Task: estimate the HSE06 result for orthorhombic Cu2GeS2Se (Imm2) (+0.5% biaxial strain in the (001) plane).
Answer: average volume per atom 19.8 Å³/atom

Q: What does r2SCAN give for Mg4GeS2O3 (Cm)?
A: The formation energy per atom is -1.86 eV per atom.

Q: What does HSE06 give for TlK2InCl4 (P2/m)?
A: The average Tl-site bond length (6 nearest neighbors) is 3.255 Å.

Q: What does r2SCAN+D4 give for tetragonal Zn4S3Te (I-42m)?
A: The formation energy per atom is -0.88 eV per atom.

Task: estimate the rVV10 result for Mo3S2Te4 (P3m1) (remark: without LO-TO splitting).
Answer: highest Γ-point phonon frequency 322 cm-1

Q: What does r2SCAN give for trigonal AlBPSb (P3m1)?
A: The average volume per atom is 19.5 Å³/atom.

Task: estimate the optB88-vdW result for orthorhombic MgSiN2 (Pna21).
Answer: formation energy per atom -1.49 eV per atom

Task: estimate the PET-OMat-S (machine-learned potential) result for ScRhAu2 (I4/mmm).
Answer: formation energy per atom -0.65 eV per atom

Q: What does LDA give for trigonal In2AlN3 (P-3m1) (at 6 GPa)?
A: The calculated E_g^dir is 1.394 eV.

Task: estimate the PET-OMat-S (machine-learned potential) result for CoCu4In (F-43m) (remark: not the ground state).
Answer: lowest optical-branch frequency at the BZ center (negative for an imaginary mode) 49.61 cm-1

Task: estimate the r2SCAN result for tetragonal NbTaAl6 (P4/mmm).
Answer: calculated VBM–CBM gap 0.00 eV

Q: What does WC give for Au3Cu (Pm-3m) (+1.2% shear strain between [110] and [001])?
A: The calculated VBM–CBM gap is 0.00 eV.
As measured, unstrained Au3Cu (ordered L1_2, Pm-3m) has a band gap of 0 eV (metallic, no gap).

Q: What does MACE-MPA-0 (machine-learned potential) give for tetragonal HfTiNbGe (P4mm)?
A: The G_VRH is 51.84 GPa, the Young's modulus (Voigt–Reuss–Hill average) is 138.6 GPa, the elastic constant C11 is 189.1 GPa, the elastic constant C12 is 135.7 GPa, the elastic constant C13 is 97.11 GPa and the elastic constant C33 is 235.8 GPa.

Q: What does LAK give for LaFBrI (R3m)?
A: The calculated E_g^dir is 3.492 eV.

Q: What does PET-MAD-S 1.6 (machine-learned potential) give for tetragonal HfNb2N (P4/nmm)?
A: The elastic constant C44 is 38.59 GPa, the Poisson's ratio (Voigt–Reuss–Hill average) is 0.342, the aggregate compressional wave velocity V_P is 4.762 km s⁻¹, the polycrystalline transverse sound velocity is 2.335 km s⁻¹ and the Debye temperature (elastic) is 316.7 K.

Task: estimate the SevenNet-l3i5 (machine-learned potential) result for PrSeF (P4/nmm).
Answer: average volume per atom 20.2 Å³/atom

Task: estimate the GAM result for YScLu4Ta2O14 (C2/m).
Answer: average volume per atom 13.1 Å³/atom

Q: What does r2SCAN give for Cs2AgIrCl6 (P-3m1)?
A: The lowest optical-branch frequency at the BZ center (negative for an imaginary mode) is 40.29 cm-1.

Task: estimate the PET-MAD-S 1.6 (machine-learned potential) result for stannite Cu2ZnGeSe4 (I-42m) (-3.6% uniaxial strain along [100]).
Answer: average volume per atom 21.6 Å³/atom
In experiments on unstrained Cu2ZnGeSe4 (I-42m), the volume is 21.73 Å³/atom (diffraction).

Q: What does r2SCAN+rVV10 give for orthorhombic CoNiAgIr (Pmm2)?
A: The formation energy per atom is 0.33 eV per atom.

Task: estimate the LDA result for 2H-MoTe2 (P63/mmc) (-0.5% uniaxial strain along [1-100]).
Answer: calculated E_g^dir 1.113 eV
Experiment gives unstrained MoTe2 (P63/mmc) a smallest direct gap of 1.03 eV (room-temperature photoluminescence).

Q: What does r2SCAN give for trigonal MgHgSe2 (P3m1) (on the lattice of MgHgS2) (remark: without LO-TO splitting)?
A: The highest Γ-point phonon frequency is 348 cm-1.

Task: estimate the PBEsol result for rhombohedral RbIrSe2 (R3m) (remark: without LO-TO splitting).
Answer: highest Γ-point phonon frequency 219 cm-1

Task: estimate the AM05 result for trigonal CsAgSnCl6 (P312).
Answer: calculated E_g^dir 1.905 eV